DFT results

tetragonal UPTe [P4/nmm] by BEEF-vdW (remark: doubtful) => formation energy -0.73 eV/atom
rhombohedral Al$_5$P$_2$AsSb$_2$ [R3m], R3m order with 21% unlike pairs by HSE06 => formation energy -0.46 eV/atom
cubic Zr$_6$AgSn [Pm-3] by r²SCAN => formation energy -0.23 eV/atom
monoclinic AlGa$_3$Sn$_4$Se$_4$ [Pm] by rVV10 => formation energy -0.25 eV/atom
monoclinic Mn$_3$FeGe$_2$F$_{12}$ [C2] by r²SCAN => formation energy -2.48 eV/atom
trigonal W$_2$VS$_5$Te [P3m1] by rVV10 => formation energy -0.73 eV/atom
orthorhombic CoNi$_5$Si$_6$ [Pmm2] by mBEEF => formation energy -0.42 eV/atom
InAuSb [F-43m] by RPA@r2SCAN => formation energy -0.03 eV/atom
orthorhombic SrLuCuS$_2$Se [Cmcm] by r²SCAN => formation energy -1.86 eV/atom
orthorhombic Nb$_4$VB$_6$ [Cmmm] by r²SCAN => formation energy -0.80 eV/atom
orthorhombic HfRh$_5$ [Cmmm] by PET-OMAD-S (machine-learned potential) => formation energy -0.45 eV/atom
ZnAs2 [Pna21] by LDA (remark: doubtful: it includes the strain energy of another functional's geometry) => formation energy -0.08 eV/atom [expt.: ZnAs2 (P21/c): formation enthalpy = -73.61 kJ/mol (emf of a molten-salt cell)]
tetragonal Ir$_8$Li$_3$CuGe$_4$ [I4/mmm] by LDA (remark: doubtful: it includes the strain energy of another functional's geometry) => formation energy -0.21 eV/atom
trigonal CoAuAg$_4$Sn$_6$ [P-3m1] by MACE-MPA-0 (machine-learned potential) => formation energy 0.00 eV/atom
Mg4HgS2Te3 [Cm] by PBEsol => formation energy -0.84 eV/atom
orthorhombic Ti$_3$NbSi$_2$ [Cmcm] by OFR2 (remark: doubtful: it includes the strain energy of another functional's geometry) => formation energy -0.68 eV/atom
tetragonal Re$_4$CrSi$_3$ [I4/mcm] by r²SCAN => formation energy -0.15 eV/atom
monoclinic YSc$_2$InN$_4$ [P2/m] by LDA (remark: doubtful: it includes the strain energy of another functional's geometry) => formation energy -1.62 eV/atom
tetragonal BaSc$_2$SnO$_6$ [P4/mmm] by r²SCAN => formation energy -2.55 eV/atom
triclinic CsRbBi$_2$O$_5$ [P1] by MS-PBEl (remark: doubtful: it includes the strain energy of another functional's geometry) => formation energy -1.14 eV/atom
cubic NiSeTe [P2$_1$3] by HSE06 (remark: doubtful: it includes the strain energy of another functional's geometry) => formation energy -0.20 eV/atom
tetragonal CrFe$_5$Cu$_2$ [I4/mmm] by r²SCAN (remark: doubtful) => formation energy 0.15 eV/atom
hexagonal SrAuAs [P6$_3$/mmc] by vdW-DF-C09 => formation energy -0.94 eV/atom
trigonal BaScCoO$_6$ [P312] by PBEsol => formation energy -1.70 eV/atom